{"compound": "Cu1 La1 Mn1 P2", "space_group": "F222", "method": "MACE-MPA-0 (machine-learned potential)", "mean atomic volume [Å³/atom]": 16.7}
{"compound": "Pb1 Te4 Zn3", "space_group": "P-43m", "method": "r2SCAN", "mean atomic volume [Å³/atom]": 33.0}
{"compound": "NiAlPb", "space_group": "F-43m", "method": "PBEsol", "mean atomic volume [Å³/atom]": 18.2}
{"compound": "Al1 Cu3 Ti1", "space_group": "Cmcm", "method": "HSE06", "mean atomic volume [Å³/atom]": 13.2}
{"compound": "SrCaCu2As2", "space_group": "P-3m1", "method": "r2SCAN", "mean atomic volume [Å³/atom]": 21.1}
{"compound": "Fe3 Sn1", "space_group": "Pm-3n", "method": "r2SCAN", "mean atomic volume [Å³/atom]": 14.2, "experiment": "Fe3 Sn1 (P63/mmc): volume 13.98 Å³/atom (diffraction)"}
{"compound": "Mn5B3", "space_group": "I4/mcm", "method": "MACE-MPA-0 (machine-learned potential)", "mean atomic volume [Å³/atom]": 8.7}
{"compound": "Ir2 Mo3", "space_group": "P4/mmm", "method": "r2SCAN", "mean atomic volume [Å³/atom]": 15.1}